Calculated properties

InAlP2 (I-42d), +1.5% biaxial strain in the (001) plane by HSE06 => computed bandgap 2.18 eV [experimental value: Al0.5In0.5P (alloy, F-43m): smallest direct gap = 2.69 eV (film, 5 K)]
Ga2CuAgO4 (P-6m2, hexagonal) by PBEsol+U (remark: doubtful) => hole eff. mass (directional harmonic avg.) 3.073 m_e
VMoSi2 (Pmm2) by r²SCAN => formation energy per atom -0.25 eV/atom
Al2Ga3P2Sb3 (R3m, rhombohedral), +2.25% shear, axes [11-20] and [1-100] by HISS => computed bandgap 0.85 eV
CuGe2P3 (Imm2, orthorhombic) by GGA-PBEsol => lowest zone-centre optic mode frequency (negative when imaginary) 79.16 1/cm, isotropic average of the lattice thermal conductivity tensor at room temperature 41.86 W m⁻¹ K⁻¹, average lattice thermal conductivity of the isotopically pure crystal at room temperature 46.04 W m⁻¹ K⁻¹ [experimental value: CuGe2P3 (phase not stated): thermal conductivity = 3.76 W/(m K) (300 K)]
Zr2N (R-3m, rhombohedral) by HISS => D(E) averaged from about 0.2 eV below to about 0.2 eV above EF 0.573 states/eV per atom, average band velocity magnitude at EF 4.826 10⁵ m/s
InAgGeTe3S (P1, triclinic) by PET-OMat-S (machine-learned potential) => bulk modulus B 22 GPa
Au2BaBP (I4mm, tetragonal) by GGA-PBEsol => average volume per atom 22.0 Å³ per atom
AlCo2Ta (Fm-3m, cubic), biaxially strained by -1.5% in the (001) plane by r²SCAN => lowest zone-centre optic mode frequency (negative when imaginary) 205.5 1/cm
Co3Fe2Mn (P4/mmm, tetragonal) by r²SCAN => formation energy per atom -0.25 eV/atom
Al5P2As2Sb (I-4m2, tetragonal) by HSE06 => computed bandgap 1.59 eV
ScInO2 (R-3m, rhombohedral) by r²SCAN => D(E) averaged from about 0.2 eV below to about 0.2 eV above EF 0.236 states/eV per atom, average band velocity magnitude at EF 3.750 10⁵ m/s